Computed values

Mg5SeS4 (I4/mmm) / r2SCAN meta-GGA / 1D u_rms(Mg) at 298 K: 0.099 Å / 1D u_rms(Se) at 298 K: 0.080 Å / 1D u_rms(S) at 298 K: 0.083 Å
Nb3SBr7 (P3m1) / r2SCAN and r2SCAN+rVV10 / maximum polar-mode LO frequency ωLO: 438 cm-1
YbClF (P4/nmm) / r2SCAN meta-GGA / frequency of the strongest IR mode: 226 cm-1 / maximum IR mode intensity: 185 km/mol / total intensity of the IR-active modes: 513 km/mol / maximum polar-mode LO frequency ωLO: 381 cm-1
Ca3IrO6 (P21/c), at 600 K / r2SCAN meta-GGA / upper cut-off frequency enclosing 50% of the integrated spectral thermal conductivity κ(ω): 57 cm-1 / upper cut-off frequency enclosing 90% of the integrated spectral thermal conductivity κ(ω): 234 cm-1
Mn2Mo3O8 (P63mc) / r2SCAN+U / pressure derivative of the highest mode frequency: 3.2 cm-1/GPa / Grüneisen parameter of the highest-frequency mode: 0.66 / lowest mode Grüneisen parameter γi, excluding modes below 50 cm-1: 0.2 / bulk modulus: 170 GPa
ZrTi2O6 (Cm), at 300 K / r2SCAN meta-GGA / upper cut-off frequency enclosing 50% of the integrated spectral thermal conductivity κ(ω): 78 cm-1 / upper cut-off frequency enclosing 90% of the integrated spectral thermal conductivity κ(ω): 410 cm-1
chromium(II) bromide (CrBr2) (C2/m), at 300 K / r2SCAN+U+rVV10 / upper cut-off frequency enclosing 50% of the integrated spectral thermal conductivity κ(ω): 49 cm-1 / upper cut-off frequency enclosing 90% of the integrated spectral thermal conductivity κ(ω): 104 cm-1
InSbS4 (Imma) / r2SCAN meta-GGA / rms vibrational amplitude of In in the a direction at 298 K: 0.112 Å / b-axis RMS displacement of In at 298 K: 0.104 Å / u_rms,∥c(In, 298 K): 0.109 Å / rms vibrational amplitude of Sb in the a direction at 298 K: 0.084 Å / b-axis RMS displacement of Sb at 298 K: 0.105 Å / u_rms,∥c(Sb, 298 K): 0.095 Å
zinc-blende cadmium sulfide / r2SCAN meta-GGA / largest phonon frequency in the Brillouin zone: 296 cm-1 / highest zone-center longitudinal optical phonon frequency: 293 cm-1 / average phonon wavenumber: 173 cm-1 / ΘD from the first moment of the phonon DOS: 332 K / maximum phonon gap: 81 cm-1 / ZPE: 32.1 meV per atom; vs observed: zone-centre LO phonon 302.2 cm⁻¹ (zincblende, 77 K); CdS (P63mc): Debye temperature 215 K (from elastic constants, low-temperature limit, T = 0)
NiIr2F9 (P321) / r2SCAN+U / 1D u_rms(Ni) at 298 K: 0.091 Å / 1D u_rms(Ir) at 298 K: 0.073 Å / 1D u_rms(F) at 298 K: 0.118 Å
Li5ReO6 (C2/m) / r2SCAN meta-GGA / 1D u_rms(Li) at 298 K: 0.119 Å / 1D u_rms(Re) at 298 K: 0.059 Å / 1D u_rms(O) at 298 K: 0.076 Å
Rb2LiFeF6 (Fm-3m) / r2SCAN+U / mean atomic volume: 13.8 Å³/atom; vs observed: Rb2LiFeF6 (R-3m): volume 14.37 Å³/atom (diffraction)
B19 VPt (Pmma), at 600 K / r2SCAN meta-GGA / force from third-order IFCs as % of that from second-order IFCs at classical thermal displacements: 20 / percentage contribution of four-phonon processes to the scattering of heat-carrying phonons: 10 / percentage of κ_lat carried by phonon coherences: 1
barium orthotellurate (Ba3TeO6) (R-3), at 300 K / r2SCAN meta-GGA / phonon frequency below which 50% of the heat is carried for a grain size of 100 nm: 43 cm-1 / phonon frequency below which 90% of the heat is carried for a grain size of 100 nm: 123 cm-1
MnCo2Al3 (P4/mmm) / r2SCAN meta-GGA / u_rms,∥c(Mn, 298 K): 0.059 Å / √⟨u_⊥c²⟩ of Mn at 298 K: 0.067 Å / u_rms,∥c(Co, 298 K): 0.063 Å / √⟨u_⊥c²⟩ of Co at 298 K: 0.060 Å / u_rms,∥c(Al, 298 K): 0.064 Å / √⟨u_⊥c²⟩ of Al at 298 K: 0.065 Å
Zn2FeAl3O8 (R-3m), at 600 K / r2SCAN+U / phonon frequency below which 50% of the heat is carried for a grain size of 100 nm: 118 cm-1 / phonon frequency below which 90% of the heat is carried for a grain size of 100 nm: 320 cm-1